DFT results

Crystal	Space group	System	Functional	Remark	Result	observed
Ti2RuIr2GeSi	I212121	(101) surface	r2SCAN meta-GGA	may be polar	specific surface energy 2.34 J/m²	-
Cu₃PS₄	No. 121	H interstitial	the study of a defect (r2SCAN, against HSE06's band edges)	-	ΔE_f of the defect at midgap under optimal growth conditions for its formation 1.96 eV	-
GaGe2Te	P-3m1	-	r2SCAN+rVV10	-	net magnetic moment μ 0.00 Bohr magnetons per atom	-
(120) Al₂SbAs surface	No. 31	-	r2SCAN+rVV10	-	ionisation energy 5.34 eV	-
RbCa2Au4	Immm	-	r2SCAN meta-GGA	-	ρ 8.52 g cm⁻³; E_coh per atom 3.28 eV atom⁻¹; N(E_F) 0.29 per eV per atom	-
CaPt₆Hg₃B₂	No. 191	-	r2SCAN meta-GGA	-	heat of formation -0.49 eV atom⁻¹	-
Os₄AlSi₃	No. 229	-	r2SCAN meta-GGA	-	ρ 14.19 g cm⁻³; decomposition energy (negative if stable) 18 meV per atom; E_coh per atom 6.66 eV atom⁻¹; N(E_F) 0.29 per eV per atom	-
Cs4Rb6K4Si4Te3F24	R-3m	-	r2SCAN meta-GGA	-	K_0 16 GPa	-
BaRu₂As₂	No. 70	-	r2SCAN meta-GGA	-	calculated VBM–CBM gap 0.00 eV	BaRu2As2 (I4/mmm): band gap = 0 eV (a metal, no gap)
Ti₂RuOs	No. 225	-	r2SCAN meta-GGA	-	ρ 11.06 g cm⁻³; decomposition energy (negative if stable) -3 meV per atom; E_coh per atom 6.77 eV atom⁻¹; N(E_F) 0.19 per eV per atom	-
Zr₂CCl₂	No. 164	-	r2SCAN meta-GGA	-	heat of formation -1.74 eV atom⁻¹	-
Li₂Hf₆Os₅Cu₂Sb₆	No. 5	-	r2SCAN meta-GGA	-	mean atomic volume 18.3 A^3/atom	-
ScPt7	Fm-3m	-	DFT (PBEsol)	-	heat of formation -0.52 eV atom⁻¹	-
(112̄3) Y₆Hf₇P₁₄ surface	No. 148	-	r2SCAN meta-GGA	-	specific surface energy 0.95 J/m²	-
YCu₂ScS₄	No. 6	-	DD-r2SCANH with spin-orbit coupling	-	excess of the smallest direct bandgap over the fundamental bandgap at the DD-r2SCANH level 0.32 eV	-
MoO3-II	P21/m	-	DFT (PBEsol)	-	net magnetic moment μ 0.00 Bohr magnetons per atom	-
Pb₁₁In₆SnTe₁₂I₆	No. 8	-	r2SCAN+rVV10	-	heat of formation -0.44 eV atom⁻¹	-
LiSr₃AlSb₂Se₂	No. 10	-	r2SCAN+rVV10	-	K_0 44 GPa	-
AsPSe3	P21/c	-	r2SCAN+D4	-	heat of formation -0.05 eV atom⁻¹	-
(110) LiSr₄BiTe₃ surface	No. 129	-	r2SCAN+rVV10	-	specific surface energy 0.49 J/m²	-
Mg₃Cr₂O₈	No. 64	-	r2SCAN+U	-	mean atomic volume 10.9 A^3/atom	-
Y₂Pt₅Ga₄	No. 164	-	r2SCAN meta-GGA	-	heat of formation -0.99 eV atom⁻¹	-
(001) SrPdO₃ surface	No. 61	-	r2SCAN+rVV10	-	energy of adsorption of H₂O using the density functional chosen for this attempt -0.98 eV	-
HgRh₂S₄	No. 10	-	r2SCAN meta-GGA	-	mean atomic volume 21.1 A^3/atom	-